TbSF (P4/nmm): calculated and measured properties

Density
- calculated, PBEsol: 7.266 g/cm³
- calculated, PBE: 6.99 g/cm³
- calculated, r2SCAN: 7.12 g/cm³
- experiment: 7.04 g/cm³ (tetragonal PbFCl type, X-ray density)

Volume
- calculated, PBE: 16.63 Å³/atom
- calculated, r2SCAN: 16.32 Å³/atom
- calculated, PBEsol: 15.99 Å³/atom
- calculated, PBEsol+U: 16.13 Å³/atom
- calculated, SevenNet-0 (machine-learned potential): 16.59 Å³/atom
- experiment: 16.55 Å³/atom (diffraction)

Lattice constant c
- calculated, PBEsol: 6.811 Å
- experiment: 6.84 Å (PbFCl type, X-ray powder diffraction)
- experiment: 6.839 Å (diffraction)

Lattice constant a
- calculated, PBEsol: 3.754 Å
- experiment: 3.81 Å (PbFCl type, X-ray powder diffraction)
- experiment: 3.81 Å (single crystal, 293 K, single-crystal X-ray diffraction)